Computed values

When InOF (Fddd) is calculated with DFT (PBEsol), the ρ$_{calc}$ is 6.25 g/cm³. Experimentally, InOF (Fddd) has a density of 6.6 g/cm³.
When aluminum nitride (R-3) is calculated with r2SCAN meta-GGA, the calculated direct gap E$_{g}$^dir is 4.14 eV. Experimentally, AlN (F-43m) has a smallest direct gap of 5.93 eV (film, spectroscopic ellipsometry).
When DyNiOsSi2 (I-4m2) is calculated with r2SCAN meta-GGA, the ρ$_{calc}$ is 9.94 g/cm³, the energy relative to the most stable decomposition products is 12 meV/atom and the density of states at the Fermi level is 0.38 per eV per atom.
When the (010) facet of BaY$_{4}$Ga$_{5}$ (Cmcm) is calculated with DFT (PBE), the work function is 1.96 eV.
When BaGe2H (P3m1) is calculated with r2SCAN+rVV10, the ρ$_{calc}$ is 5.44 g/cm³, the atomization energy per atom is 3.60 eV per atom and the density of states at the Fermi level is 0.35 per eV per atom.
We ran r2SCAN meta-GGA on the (110) surface of B2 LuIr (Pm-3m) and found that its work function is 4.05 eV.
We ran r2SCAN+rVV10 on Ca$_{2}$ZnO$_{2}$Cl$_{2}$ (I4/mmm) and found that its ρ$_{calc}$ is 3.66 g/cm³ and its atomization energy per atom is 4.64 eV per atom.
When the (120) facet of aluminum oxyiodide (Pca2$_{1}$) is calculated with r2SCAN+D4, the surface energy per unit area is 0.20 J/m2.